crystal, symmetry, case, functional, remark, result, lab value
Y4Rh4PbSi3, I4mm, -, PBEsol+DMFT, -, largest long-lived d-shell local moment in the paramagnetic state 0.043 μB; largest instantaneous d-shell magnetic moment 1.196 μB; QP mass enhancement 1.032, -
delafossite CuGaO2, -, "+1% (10-10) biaxial strain, out-of-plane dimension fixed", DFT-HSE06, without LO-TO splitting, ω_max(Γ) 705 1/cm, "unstrained CuGaO2 (rhombohedral delafossite, R-3m): highest zone-centre phonon = 729 cm⁻¹ (Raman spectroscopy)"
ZnAlBiS, R3m, -, DFT (LDA), -, calculated energy gap 0.00 eV, -
LiFeBr4, Cmmm, -, DFT-PBEsol, doubtful: it relaxed to a cell whose proportions differ from the given one's by over 8%, net magnetic moment μ 0.00 Bohr magnetons per atom, -